Q: What does HSE give for LaBiAl2O6 (Pmc21)?
A: The calculated band-gap energy is 5.11 eV.

Q: What does HSE give for Li8Mg3Zn3S10 (Pmm2)?
A: The calculated band-gap energy is 3.95 eV.

Task: estimate the HSE result for Cs2K2Ge3Ta2SiO15 (P1).
Answer: calculated band-gap energy 5.25 eV

Q: What does HSE give for InAl2Sb3 (Cmc21)?
A: The calculated band-gap energy is 1.36 eV.

Task: estimate the r²SCAN result for potassium digermanate (P2_1/c, monoclinic).
Answer: calculated band-gap energy 3.80 eV

In experiments on CaGe3 (I4/mmm), the band gap is 0 eV (a metal, no gap).
Task: estimate the r2SCAN+rVV10 result for CaGe3 (R-3m, rhombohedral).
Answer: calculated band-gap energy 0.00 eV

Q: What does HSE give for CaSiAs2 (I-42d, tetragonal)?
A: The calculated band-gap energy is 1.55 eV.

Q: What does GW (G₀W₀@r2SCAN) give for Zr5TiMo12O47Se (P1, triclinic) (start: r²SCAN)?
A: The calculated band-gap energy is 3.32 eV.

Task: estimate the HSE result for Rb2In2Te3Se (Fmm2, orthorhombic).
Answer: calculated band-gap energy 2.09 eV

Q: What does HSE give for CsMo3Se3 (P6_3/m, hexagonal)?
A: The calculated band-gap energy is 0.00 eV.

Q: What does HSE give for Ti4B2O11 (P2/c, monoclinic)?
A: The calculated band-gap energy is 3.72 eV.

Task: estimate the HSE result for Bi2Si4O11 (P1, triclinic).
Answer: calculated band-gap energy 5.89 eV

Q: What does HSE give for RbSr4GdAg6(AsO4)6 (P-1, triclinic)?
A: The calculated band-gap energy is 3.18 eV.

Q: What does r²SCAN give for CaY2HfCON2 (P4/nmm, tetragonal)?
A: The calculated band-gap energy is 0.00 eV.

Q: What does HSE give for ordered InAs0.8P0.2 (P2_1, monoclinic)?
A: The calculated band-gap energy is 0.60 eV.

Task: estimate the HSE result for LiPr2SbO6 (P2_1/c, monoclinic) (remark: 4f levels left out).
Answer: calculated band-gap energy 6.01 eV